First-principles data

Task: estimate the DFT (LDA) result for a slab model of the (110) surface of BN (about 9 Å thick).
Answer: ionization energy 6.8 eV

Q: What does DFT (LDA) give for CsZnBP2O8 (space group P-1)?
A: The lattice constant a is 7.434 angstrom, the lattice constant b is 7.670 angstrom and the cell length c is 7.869 angstrom.
Measurements on it find a = 7.506, b = 7.914, c = 8.038 Å (on the paper's own axes).